At the r²SCAN level, TiNi8Ga3 (No. 51) shows a shear modulus μ of 84 GPa and a modulus of elasticity of 221 GPa.
At the r2SCAN+U level, Cu5Pt4O9 (No. 121) shows a total magnetic moment per atom of 0.0 μB/atom.
According to r²SCAN, the (101) facet of ordered Sr0.75Ca0.25B2O4 (No. 3) has a surface formation energy of 0.7 J/m².
At the r²SCAN level, the (001) facet of BiPtO (No. 129) shows a surface formation energy of 0.3 J/m².
According to r²SCAN, the (001) facet of ordered CdSe1.5S0.5 (No. 4) has an ionization potential (IP) of 5.2 eV.
At the rev-vdW-DF2 level, GaSbTe (No. 62) shows a mass per unit volume of 5.84 g/cc and an energy relative to the most stable decomposition products of 16 meV/atom.
At the r2SCAN+rVV10 level, NbV2Se6 (No. 162) (remark: the magnetic order is undecided) shows a total magnetic moment per atom of 0.3 μB/atom.
According to r2SCAN+rVV10, GeS2 (germanium disulphide) (No. 36) has an atomic volume of 23 Å3/atom. Measurements on GeS2 (I-42d) find a volume of 22.88 Å³/atom (diffraction).
According to Boltzmann equation in PET-MAD, on a structure that the potential relaxed and DFT didn't, Ca2AuP (No. 11) (temperature: 300) has a MLIP-BTE ⟨κ_lat⟩ at 300 K of 2.26 W m-1 K-1, a lattice thermal conductivity (LTC) along the highest-LTC direction, MLFF-based BTE, 300 K of 2.36 W m-1 K-1, a lattice thermal conductivity along the least conductive direction at 300 K (BTE, machine-learned potential) of 2.13 W m-1 K-1, a κ_L,max/κ_L,min at 300 K (MLIP, BTE) of 1.11, a direction-averaged LTC in the isotopically pure limit at 300 K (MLP-based phonon BTE) of 2.27 W m-1 K-1 and an average fractional linewidth Γ/ω at T = 300 K from the phonon BTE with an ML potential of 2.14 %.
At the r2SCAN+rVV10 level, Zn3Ga4Hf8N8S2Cl4 (No. 147) shows a total magnetic moment per atom of 0.0 μB/atom.
According to r²SCAN, LuBi3O6 (No. 13) has a shear modulus μ of 30 GPa and a modulus of elasticity of 77 GPa.
At the r²SCAN level, the (01-15) surface of Mg3N2 (R3m) shows a surface formation energy of 1.4 J/m².
At the r²SCAN level, Al4Si3N8 (No. 156) shows an incompressibility of 188 GPa.
According to HSE, Ge2Si2OS7 (No. 88) has a calculated E_g (direct) of 3.75 eV.
According to r²SCAN, MgTi5O8 (No. 216) has a mass per unit volume of 4.27 g/cc, an energy relative to the most stable decomposition products of 63 meV/atom and an atomization energy per atom of 6.44 eV/atom.
At the Boltzmann equation in r2SCAN level, BaPbSi (No. 31) (temperature: 300) shows a r2SCAN direction-averaged lattice thermal conductivity κ_L at 300 K of 0.48 W m-1 K-1, a smallest principal value of the lattice thermal conductivity tensor at 300 K from the Boltzmann transport equation with r²SCAN of 0.40 W m-1 K-1, a κ_L anisotropy (max/min) at 300 K from the r²SCAN phonon BTE of 1.43, a mean relative phonon linewidth at 300 K (BTE, r2SCAN) of 4.50 % and a fraction of the phonon thermal conductivity carried by interband tunneling at 300 K (r2SCAN BTE) of 20.31 %.
According to r²SCAN, Na2W2O7 (disodium ditungstate) (No. 36) has a mass per unit volume of 6.32 g/cc, an energy relative to the most stable decomposition products of 9 meV/atom and an atomization energy per atom of 5.78 eV/atom.
According to G0W0@r2SCAN, B2 W0.5Mo0.5 (No. 221) has a G0W0 electron lifetime at 2 eV of 15.0 fs, a G₀W₀ IMFP for 2 eV electrons of 8.9 nm, a G₀W₀ IMFP for 5 eV electrons of 1.8 nm, an inelastic lifetime τ of 2 eV holes in the G0W0 approximation of 16.3 fs and an inelastic mean free path (IMFP) of 2 eV holes from G₀W₀ of 8.8 nm.
At the r²SCAN level, V3OsN (No. 221) shows a maximum on-site magnetic moment of 0.52 μB, a μ_0M_s of 0.00 T, an abs(P(E_F)) of 0.00 % and a FM stabilisation energy against the most favourable competing order of -8 meV per magnetic atom.
At the r2SCAN+U level, NbMoO4 (No. 113) shows a maximum on-site magnetic moment of 1.72 μB, a μ_0M_s of 0.00 T and a FM stabilisation energy against the most favourable competing order of -6 meV per magnetic atom.
According to strained cells' levels (r2SCAN, without spin-orbit coupling), PbCu2O2 (No. 15) (temperature: 900, bands: hse06, carriers: electrons, doping: 19) has a conduction-band deformation potential of 1.9 eV.
At the HSE level, Ca2Zr7O16 (No. 148) shows a calculated band gap of 5.5 eV.
At the Boltzmann equation in PET-MAD, on a structure that the potential relaxed and DFT didn't level, Be2B2O5 (No. 9) (temperature: 300) shows a coherence fraction κ_C/κ_L at 300 K (MLIP, BTE) of 0.67 %, a 4ph share of the total scattering rate of heat-carrying phonons at 300 K (phonon BTE with an ML potential) of 1.5 %, a phonon MFP at 50% of cumulative κ_L at 300 K from the Boltzmann transport equation with an MLIP of 110.2 nm, a 300 K lattice thermal conductivity (LTC) along a from the Peierls–Boltzmann equation using a machine-learned potential of 79.42 W m-1 K-1, a b-axis lattice thermal conductivity at 300 K (machine-learned interatomic potential, phonon BTE) of 70.94 W m-1 K-1 and a κ_L along c at 300 K (MLIP-BTE) of 85.58 W m-1 K-1.
According to r2SCAN+rVV10, MnGe4Te2 (No. 164) has a formation energy from the elements of -0.1 eV/atom.